DFT results

Calculations on Y4Zn3Ga (R-3m) (+2.4% uniaxial strain along [1-100]) with r²SCAN yield a lattice parameter a of 5.121 angstrom, a lattice constant c of 24.66 angstrom, a mass per unit volume of 5.618 g/cm3, an average distance from each atom to its closest neighbor of 3.053 angstrom, a shortest Ga–neighbor distance in the first coordination shell of 3.080 angstrom and a longest Ga–neighbour distance in the first coordination sphere of 3.143 angstrom. Calculations on La2Pd2ZnCd (P-3m1) with r²SCAN yield a lattice parameter a of 4.624 angstrom, a lattice constant c of 15.28 angstrom, a mass per unit volume of 7.849 g/cm3 and an average distance from each atom to its closest neighbor of 2.864 angstrom. With GGA-PBEsol, we obtain for Ti2Co3Al (P4/mmm) (-1.5% biaxial strain in the (001) plane) a lattice parameter a of 2.862 angstrom, a lattice constant c of 8.861 angstrom, a mass per unit volume of 6.852 g/cm3, an average distance from each atom to its closest neighbor of 2.496 angstrom, a shortest Al–neighbor distance in the first coordination shell of 2.494 angstrom and a longest Al–neighbour distance in the first coordination sphere of 2.494 angstrom. Calculations on Ba$_{3}$Bi$_{2}$O$_{7}$ (I4/mmm) (under biaxial strain of +2% in the (001) plane) with r²SCAN yield a lattice parameter a of 4.466 angstrom, a lattice constant c of 21.90 angstrom, a mass per unit volume of 7.161 g/cm3, an average distance from each atom to its closest neighbor of 2.334 angstrom, a shortest Ba–neighbor distance in the first coordination shell of 2.515 angstrom and a longest Ba–neighbour distance in the first coordination sphere of 3.158 angstrom. With r²SCAN, we obtain for Sn4Cd2S3Se3 (C2/m) (at 6 GPa) a lattice parameter a of 20.56 angstrom, a lattice constant b of 4.024 angstrom, a lattice constant c of 6.979 angstrom, a mass per unit volume of 6.315 g/cm3, an average distance from each atom to its closest neighbor of 2.792 angstrom and a ⟨d$_{NN}$⟩ (Cd site, 6-fold coordination) of 2.757 angstrom. With GGA-PBEsol, we obtain for Cr$_{2}$NiAu (P4/mmm) (+1.2% axial strain in the [110] direction) a lattice parameter a of 3.639 angstrom, a lattice constant c of 3.893 angstrom, a mass per unit volume of 11.58 g/cm3, an average distance from each atom to its closest neighbor of 2.558 angstrom, a shortest Cr–neighbor distance in the first coordination shell of 2.558 angstrom and a longest Cr–neighbour distance in the first coordination sphere of 2.665 angstrom. Calculations on Cr3Au5 (Cmmm) (at 6 GPa) with r²SCAN (remark: not the ground state) yield a lattice parameter a of 7.346 angstrom, a lattice constant b of 8.362 angstrom, a lattice constant c of 4.256 angstrom, a mass per unit volume of 14.49 g/cm3 and an average distance from each atom to its closest neighbor of 2.747 angstrom. With r²SCAN, we obtain for Ba2TcO4 (I4/mmm) a lattice parameter a of 3.949 angstrom, a lattice constant c of 13.63 angstrom, a mass per unit volume of 6.821 g/cm3 and an average distance from each atom to its closest neighbor of 2.219 angstrom. When Ba2TcO4 (I4/mmm) is measured, a = 4.011, c = 13.4 Å (X-ray powder diffraction).